## L10 VPt, +1% biaxial strain in the (001) plane
MEAM (force field) results
volume per atom: 14.3 Å^3/atom
experimental value: unstrained VPt (P4/mmm): volume 14.08 Å³/atom (diffraction)

## Tl2NiBr5 (space group I4mm)
MS1 results
net magnetization: 0.12 Bohr magnetons per atom

## BiInSb₂Te₆ (space group #160)
OFR2 results
remark: doubtful: it includes the strain energy of another functional's geometry
heat of formation: -0.21 eV per atom

## SrHfN₂ (space group #166), on the lattice of CaHfN2
PET-MAD-S 1.6 (machine-learned potential) results
lowest zone-centre optic mode frequency (negative when imaginary): 135.9 cm⁻¹

## LiMgP (space group #216), on the lattice of LiMgAs
MS1 results
calculated smallest valence-to-conduction band gap at the same k-point: 2.867 eV

## Ba2SrSO6 (space group Fm-3m)
r2SCAN meta-GGA results
volumetric mass density: 5.943 g/cm3
nearest-neighbor distance averaged over all atoms: 2.009 Å
lattice parameter a: 8.183 Å
S-site bond length averaged over the 6 nearest neighbours: 1.695 Å

## Cs2TeO4 (space group I4/mmm)
HSE06 hybrid DFT results
second-order elastic constant C13: 9.39 GPa
second-order elastic constant C33: 10.08 GPa
second-order elastic constant C44: 8.83 GPa
νH: 0.161
longitudinal acoustic velocity (polycrystalline average): 3.147 km/s
vt (polycrystal): 2.001 km/s

## ZnPb₃S₃Se (space group #160)
r2SCAN meta-GGA results
remark: without LO-TO splitting
highest phonon wavenumber at q = 0 (without LO–TO splitting): 250 cm⁻¹

## GeSiCSn (space group #9), at 5 GPa
GGA-PBEsol results
volume per atom: 17.0 Å^3/atom

## BaZn2PtAu (space group I4mm)
rVV10 results
calculated band gap: 0.00 eV

## KRbTiF₄Cl₂ (space group #8)
r2SCAN meta-GGA results
highest Γ-point phonon frequency of the simulation cell: 598.6 cm⁻¹
energy of mixing ΔE_mix (reference states: Rb₂TiF₄Cl₂ and K₂TiF₄Cl₂, both in space group C2/m): 3.082 meV per atom

## WMo₂Ru₂ (space group #42)
HSE06 hybrid DFT results
calculated band gap: 0.00 eV